First-principles data

YZn2Ga2 [I4/mmm], at 3 GPa
functional: vdW-DF3-opt2
mean density of states in a window of roughly ±0.2 eV centred on EF: 0.249 states/eV per atom

MnRuAuAl [F-43m]
functional: HSE
ΔEf: -0.43 eV atom⁻¹

Ga₄Ti₂Ca [I4/mmm, tetragonal]
functional: GGA-PBEsol
incompressibility: 90 GPa

PbIn₂CaCl₆ [R3, rhombohedral]
functional: vdW-DF
ΔEf: -1.79 eV atom⁻¹

AlWNb₂C₂ [P6₃mc, hexagonal]
functional: GGA-PBEsol
ΔEf: -0.45 eV atom⁻¹

ordered Mg₀.₂₅Zn₀.₇₅Se₀.₇₅Te₀.₂₅ [Amm2, orthorhombic]
functional: r²SCAN
ε∞ (isotropic average): 6.153
mean long-wavelength refractive index: 2.480

YInO3 [Pnma], +1.6% biaxial strain in the (010) plane, other dimensions held
functional: r²SCAN
lowest q = 0 optical phonon frequency ν_opt (minus sign if imaginary): -34.95 1/cm
ε∞ (isotropic average): 4.275
mean long-wavelength refractive index: 2.068

AlNaRbCsH₆ [F4̄3m, cubic]
functional: r²SCAN
ΔEf: -0.33 eV atom⁻¹

Cs2NaGaF6 [Fm-3m]
functional: HSE
remark: without LO-TO splitting
highest-frequency Γ mode without LO–TO splitting: 495 1/cm

AlGa₃N₃P [P3m1, trigonal]
functional: r²SCAN
ΔEf: -0.51 eV atom⁻¹

AlB₂N₃ [P4̄m2, tetragonal], +0.5% equibiaxial strain in (001)
functional: HSE
(001) out-of-plane strain: -0.272 %

CuNi₄Ta [F4̄3m, cubic]
functional: HSE
calculated Eg: 0.00 eV

HfLa₂O₅ [C2/c, monoclinic]
functional: PBE0+SOC
calculated direct band gap: 5.620 eV

ordered Hf₀.₅Zr₀.₅STe [P3̄m1, trigonal]
functional: HSE
mean density of states in a window of roughly ±0.2 eV centred on EF: 0.224 states/eV per atom

IrBaF₆ [R3̄m, rhombohedral]
functional: GGA-PBEsol
incompressibility: 55 GPa

Nb₂WTa₂ [I4mm, tetragonal]
functional: PET-OMat-S (machine-learned potential)
Voigt–Reuss–Hill shear modulus: 30.32 GPa
E_Hill: 86.50 GPa
elastic stiffness c11: 264.6 GPa
elastic stiffness c12: 165.5 GPa
elastic stiffness c13: 161.0 GPa
elastic stiffness c33: 257.6 GPa

Zn₂NiAg [P4/mmm, tetragonal]
functional: HSE03
mean density of states in a window of roughly ±0.2 eV centred on EF: 0.381 states/eV per atom
average vF: 7.885 10⁵ m/s

ordered K₀.₅Li₀.₅TlO [Cm, monoclinic]
functional: GGA-PBEsol
incompressibility: 22 GPa

NaBaHgBi [F-43m]
functional: WC
calculated direct band gap: 0.758 eV

ordered Rb₀.₅Cs₀.₅AgTe [C2/m, monoclinic]
functional: r²SCAN
volume per atom: 36.2 A^3/atom

Al₂ZnW [I4̄m2, tetragonal]
functional: LDA+SOC
mean density of states in a window of roughly ±0.2 eV centred on EF: 0.132 states/eV per atom

YGaInP₃ [P6₃mc, hexagonal]
functional: AM05
calculated direct band gap: 0.644 eV

YPdP [P63/mmc], +3% biaxial strain in the (0001) plane
functional: HSE
lowest q = 0 optical phonon frequency ν_opt (minus sign if imaginary): -55.98 1/cm

CaFeO2 [P4/mmm]
functional: OFR2
calculated Eg: 0.00 eV

MoN₂ [P6̄m2, hexagonal], -1% equibiaxial strain in (0001)
functional: r²SCAN
remark: without LO-TO splitting
highest-frequency Γ mode without LO–TO splitting: 1097 1/cm

α-PbO₂
functional: rev-vdW-DF2
calculated Eg: 0.00 eV
measured: PbO2 (β, P42/mnm): optical gap 1.7 eV

Al₄CuW [I4/mmm, tetragonal]
functional: OFR2
mean density of states in a window of roughly ±0.2 eV centred on EF: 0.146 states/eV per atom

TiZrAs [I4/mmm, tetragonal]
functional: PBEsol+DMFT
largest local d moment surviving at long times in the paramagnet: 0.222 μ_B
largest instantaneous d-shell magnetic moment: 1.644 μ_B
quasiparticle mass enhancement 1/Z: 1.200

In₆Cu₂YLa [Amm2, orthorhombic]
functional: r²SCAN
volume per atom: 23.3 A^3/atom

rock-salt CdO
functional: DFT-LDA
remark: without LO-TO splitting
highest-frequency Γ mode without LO–TO splitting: 289 1/cm
measured: highest zone-centre phonon 262 cm⁻¹ (rocksalt, infrared measurements)

AlAgTa₂ [I4/mmm, tetragonal]
functional: GGA-PBEsol
remark: without LO-TO splitting
highest-frequency Γ mode without LO–TO splitting: 297 1/cm

SnPbSTe [P2₁/m, monoclinic]
functional: PET-MAD-S 1.6 (machine-learned potential)
incompressibility: 23 GPa